{"formula": "PbAlS₂F", "sg": "No. 123", "case": "neutral lead-on-sulfur antisite (Pb_S), 30-atom cell", "xc": "GGA-PBEsol", "mean outward NN displacement Δr around the defect [Å]": 0.178, "largest displacement of a host atom [Å]": 0.178}
{"formula": "rock-salt SnSb", "sg": "Fm-3m", "case": "Mg substituting for Sn, 1 in 16", "xc": "optB88-vdW", "electronic DOS in a window of about ±0.4 eV centered on the Fermi energy [states/eV per atom]": 0.496}
{"formula": "HgSbS₃", "sg": "No. 2", "case": "two-dimensional structure, 1 layer", "xc": "PBE+D3(BJ)", "ΔHf [eV atom⁻¹]": 0.01}
{"formula": "HfTi3Si4", "sg": "Pm", "case": "W substituting for Hf, 1 in 4", "xc": "GGA-PBE", "electronic DOS in a window of about ±0.4 eV centered on the Fermi energy [states/eV per atom]": 0.426}
{"formula": "MgCu₂TiO₄", "sg": "No. 12", "case": "(010) surface, 7.6 Å film", "xc": "GGA-PBE", "mean nearest-neighbor separation [Å]": 1.869, "z_max − z_min of the slab's atomic positions [Å]": 6.529, "smallest interatomic separation [Å]": 1.814}
{"formula": "1T-iron dichloride", "case": "two-dimensional structure, 1 layer", "xc": "LDA (VWN)", "electronic DOS in a window of about ±0.2 eV centered on the Fermi energy [states/eV per atom]": 0.829, "spin polarization near the Fermi level [%]": -100, "highest spin magnetic moment among all atomic sites [Bohr magnetons]": 3.493}
{"formula": "Ga3NPAs", "sg": "P3m1", "case": "Ge substituting for P, 1 in 4", "xc": "LDA", "lattice parameter along the a axis [Å]": 3.647, "lattice parameter c [Å]": 9.150, "avg. dopant–NN distance (4 neighbors) [Å]": 2.346, "volume change per atom [%]": 0.732}
{"formula": "NiAg2Al3", "sg": "P4/mmm", "case": "neutral H interstitial, 24-atom cell, from the pure elements", "xc": "GGA-PBE", "formation enthalpy [eV]": 1.04}
{"formula": "TaMoCN", "sg": "No. 187", "xc": "r²SCAN", "lattice parameter along the a axis [Å]": 2.942, "lattice parameter c [Å]": 11.48}
{"formula": "lutetium orthoaluminate", "sg": "No. 74", "xc": "GGA-PBEsol", "ΔHf [eV atom⁻¹]": -3.37}
{"formula": "indium(II) telluride", "sg": "No. 12", "case": "(110) surface, 8.3 Å film", "xc": "WC", "CBM depth below vacuum [eV]": 4.61}
{"formula": "Cd₂YBiO₄Br₂", "sg": "No. 6", "xc": "GGA-PBEsol", "compression modulus [GPa]": 35}
{"formula": "CsRbLa₂Si₈", "sg": "No. 5", "xc": "PET-OMat-S (machine-learned potential)", "shear sound speed (polycrystalline) [km/s]": 2.345, "θD from the mean sound velocity [K]": 269.7}
{"formula": "In₂GaAs₂Sb", "sg": "No. 44", "xc": "GGA-PBEsol", "calculated bandgap [eV]": 0.00}
{"formula": "Cs2TeI6", "sg": "Fm-3m", "case": "(111) surface, 6.7 Å film", "xc": "PBE0@PBE", "CBM depth below vacuum [eV]": 3.58}
{"formula": "B2 NiMn", "sg": "Pm-3m", "case": "(110) surface, 6.1 Å film", "xc": "GGA-PBEsol", "calculated bandgap [eV]": 0.00, "measured": "bulk NiMn (L1_0, P4/mmm): band gap 0 eV (a metal, no gap)"}
{"formula": "hcp yttrium", "sg": "No. 194", "case": "(10-10) surface, 18.7 Å film", "xc": "GGA-PBEsol", "electronic DOS in a window of about ±0.2 eV centered on the Fermi energy [states/eV per atom]": 1.902}
{"formula": "t-barium tin tetrafluoride", "xc": "PET-MAD-S 1.6+D3(BJ) (machine-learned potential)", "cell volume per atom [Å³/atom]": 16.8}
{"formula": "B1 titanium(IV) carbide", "case": "(001) surface, 8.6 Å film", "xc": "GGA-PBEsol", "surface energy σ [J m⁻²]": 1.93, "measured": "TiC (Fm-3m): mean surface energy 1.19 J/m² (face)"}
{"formula": "GaAlAsBi", "sg": "R3m", "case": "(11-20) surface, 8.6 Å film", "xc": "PBE+D3(BJ)", "ionization potential (IP) [eV]": 4.51}
{"formula": "TiIrSi₂", "sg": "No. 11", "case": "(010) surface, 8.0 Å film", "xc": "r²SCAN", "remark": "doubtful: it includes the strain energy of another functional's geometry", "surface energy σ [J m⁻²]": 1.37}
{"formula": "Cd₃S₂Se", "sg": "No. 156", "case": "neutral sulfur vacancy defect (Vac_S) (site 1 of 4), 36-atom cell", "xc": "HSE06@PBE", "calculated widest band gap in the vicinity of the Fermi level [eV]": 1.537, "calculated gap between the highest occupied and lowest unoccupied levels [eV]": 1.537}
{"formula": "C", "sg": "Fd-3m", "xc": "GGA-PBEsol", "VRH shear modulus G [GPa]": 527.7, "aggregate Young's modulus Y (VRH) [GPa]": 1138, "C11 [GPa]": 1072, "C12 [GPa]": 139.6, "C44 [GPa]": 573.5, "Hill-averaged Poisson ratio": 0.079, "measured": "shear modulus 530 GPa (diamond), Young's modulus 1000 GPa (diamond), C11 1079 GPa (diamond, single crystal, 298 K), C12 125 GPa (diamond, single crystal, 298 K, adiabatic), C44 577.4 GPa (diamond, single crystal, Brillouin scattering), Poisson's ratio 0.07 (diamond, CVD)"}
{"formula": "aluminium nitride", "sg": "No. 216", "case": "(110) surface, 9.3 Å film", "xc": "r²SCAN", "CBM depth below vacuum [eV]": 2.85, "measured": "AlN (phase not stated): electron affinity 1.9 eV (clean surface, approximate)"}
{"formula": "InGaSb₂", "sg": "No. 31", "xc": "r²SCAN", "ΔHf [eV atom⁻¹]": -0.22}
{"formula": "CuAu-I ordered InGaAs2", "sg": "P-4m2", "case": "neutral In-on-Ga antisite, 32-atom cell", "xc": "B3LYP", "calculated widest band gap in the vicinity of the Fermi level [eV]": 1.379, "calculated gap between the highest occupied and lowest unoccupied levels [eV]": 1.379, "measured": "Ga0.5In0.5As (alloy): band gap 0.8 eV (polycrystal, 100 K, direct, n = 5e16 to 2.5e18 cm-3, photoconductivity)"}
{"formula": "wurtzite gallium mononitride", "sg": "No. 186", "case": "(10-10) surface, 11.0 Å film", "xc": "PBE+D4", "CBM depth below vacuum [eV]": 4.01, "measured": "electron affinity 4.06 eV ((10-10) face, scanning tunnelling spectroscopy in vacuum)"}
{"formula": "cubic caesium silver antimony chloride", "xc": "r²SCAN", "average ε∞": 4.097, "isotropically averaged refractive index n(λ → ∞)": 2.024, "birefringence (ne − no)": 0.000}
{"formula": "2H-WSSe", "case": "two-dimensional structure, 3 layers", "xc": "r2SCAN+rVV10", "electron effective mass [mₑ]": 0.59}
{"formula": "WMoSi₄", "sg": "No. 12", "case": "(100) surface, 7.8 Å film", "xc": "GGA-PBEsol", "mean nearest-neighbor separation [Å]": 2.533, "z_max − z_min of the slab's atomic positions [Å]": 6.309, "smallest interatomic separation [Å]": 2.522}
{"formula": "Si₂CGe", "sg": "No. 31", "case": "(100) surface, 8.6 Å film", "xc": "GGA-PBEsol", "CBM depth below vacuum [eV]": 4.38}
{"formula": "cubic zirconium(III) nitride", "case": "tin incorporated on the zirconium sublattice (Sn_Zr), 1 in 16", "xc": "GGA-PBE", "energy of substitution [eV]": 6.01}